{"compound": "Ba2Pd6SiP", "space_group": "R-3m, No. 166", "system": "neutral barium vacancy (V(Ba)), 30-site supercell", "method": "LDA", "density of electronic states g(E) within roughly 0.4 eV on either side of the Fermi level [states/eV per atom]": 0.341}
{"compound": "Pt16Au2Ag9", "space_group": "Cm, No. 8", "system": "middle pair", "method": "r²SCAN", "minimum distance between the two gold atoms [angstrom]": 3.892}
{"compound": "Zr7CN6", "space_group": "C2/m, No. 12", "system": "neutral nitrogen vacancy (V(N)) (site 2 of 3), 42-site supercell", "method": "r²SCAN", "density of electronic states g(E) within roughly 0.4 eV on either side of the Fermi level [states/eV per atom]": 0.309}
{"compound": "ZrSSe", "space_group": "Cm, No. 8", "experiment": "ZrSSe (P-3m1): band gap 1.46 eV (single crystal, n-type, approximate)", "method": "BEEF-vdW", "calculated energy band gap [eV]": 0.61}
{"compound": "RhCo4Pt3", "space_group": "C2/m, No. 12", "system": "(010)-oriented surface, thickness t = 4.0 Å", "method": "GGA-PBEsol", "surface energy [J m⁻²]": 2.53}
{"compound": "Sb13SeTe21", "space_group": "R3, No. 146", "method": "HSE06+D3(BJ)", "maximum local spin moment [μB]": 0.054}
{"compound": "Na4InBr5", "space_group": "I4/m, No. 87", "method": "r2SCAN+D4", "formation energy [eV per atom]": -1.69}
{"compound": "MgZnSi2O6", "space_group": "C2/c, No. 15", "system": "(001)-oriented surface, thickness t = 5.0 Å", "method": "GGA-PBEsol", "surface energy [J m⁻²]": 1.21}
{"compound": "SnSe", "space_group": "P21/m", "system": "sheet, 1 layer", "experiment": "SnSe (orthorhombic (GeS-type, Pnma)): electron affinity 4.03 eV ((100) face, photoemission plus optical absorption)", "method": "EV93", "remark": "doubtful: the cells may differ in a second way, such as a distortion that only some of them made, so their differences needn't come from the stated change", "electron affinity (EA) [eV]": 2.63}
{"compound": "HfCrS2Te2", "space_group": "P2/m", "system": "sheet, 2 layers", "method": "LDA", "density of electronic states g(E) within roughly 0.2 eV on either side of the Fermi level [states/eV per atom]": 0.415, "DOS spin polarization near EF [%]": 52.04, "maximum local spin moment [μB]": 2.374}
{"compound": "orthorhombic copper germanate", "space_group": "Pmma, No. 51", "system": "magnesium-on-copper substitution (Mg(Cu)), 12.5% Mg doping", "method": "PBEsol+DMFT", "remark": "not the ground state", "largest long-lived d-shell local moment in the paramagnetic state [μB]": 0.880, "instantaneous d-shell moment (maximum over sites) [μB]": 0.948}
{"compound": "Nb3MoCN2", "space_group": "Immm, No. 71", "method": "PET-OMat-S (machine-learned potential)", "formation energy [eV per atom]": -0.69}
{"compound": "Hg2SiS4", "space_group": "I-42m, No. 121", "system": "(100)-oriented surface, thickness t = 8.7 Å", "method": "LDA", "IP [eV]": 6.38}
{"compound": "NbCoGe", "space_group": "Pnma, No. 62", "system": "(010)-oriented surface, thickness t = 5.6 Å", "method": "HSE", "calculated energy band gap [eV]": 0.00}
{"compound": "MgTiPdIn", "space_group": "P4mm, No. 99", "system": "cadmium-on-indium substitution (Cd(In)), 1/8 substitution", "method": "HSE", "density of electronic states g(E) within roughly 0.4 eV on either side of the Fermi level [states/eV per atom]": 0.488}
{"compound": "Ir3Sn4", "space_group": "R-3m, No. 166", "system": "(10-11)-oriented surface, thickness t = 10.7 Å", "method": "HISS", "remark": "doubtful", "density of electronic states g(E) within roughly 0.2 eV on either side of the Fermi level [states/eV per atom]": 0.394}
{"compound": "TaW3MoN5", "space_group": "P3m1, No. 156", "system": "neutral tungsten antisite on the molybdenum site (W(Mo)), supercell size: 40 atoms, reference: pure elements", "method": "r2SCAN+D3(BJ)-ATM", "remark": "doubtful: the cells may differ in a second way, such as a distortion that only some of them made, so their differences needn't come from the stated change", "energy of formation [eV]": 0.53}
{"compound": "Sc6ZrS8", "space_group": "Fm-3m, No. 225", "system": "neutral sulfur vacancy (V(S)) (5-fold site), 30-site supercell", "method": "LDA", "density of electronic states g(E) within roughly 0.4 eV on either side of the Fermi level [states/eV per atom]": 0.496}
{"compound": "YPd2Sn2", "space_group": "P4/nmm, No. 129", "system": "(100)-oriented surface, thickness t = 4.4 Å", "method": "GGA-PBEsol", "calculated energy band gap [eV]": 0.00}
{"compound": "scandium(III) telluride", "space_group": "P21/m, No. 11", "method": "GGA-PBEsol", "compression modulus [GPa]": 35}
{"compound": "Ba2CaSnSe4", "space_group": "P2/m", "method": "sX-LDA", "calculated largest spacing between adjacent energy levels near the Fermi level [eV]": 1.906, "calculated energy of the lowest unoccupied state relative to the highest occupied state [eV]": 1.906}
{"compound": "La3Fe2N3P2", "space_group": "I4/mmm, No. 139", "system": "(100)-oriented surface, thickness t = 7.5 Å", "method": "HSE", "calculated energy band gap [eV]": 0.00}
{"compound": "L21 ZrRu2Sn", "system": "neutral tin vacancy (V(Sn)), supercell size: 32 atoms, reference: pure elements", "method": "r²SCAN", "energy of formation [eV]": 5.54}
{"compound": "NiCuAl", "space_group": "Cmcm, No. 63", "system": "(010)-oriented surface, thickness t = 11.7 Å", "method": "EV93", "work function φ [eV]": 4.25}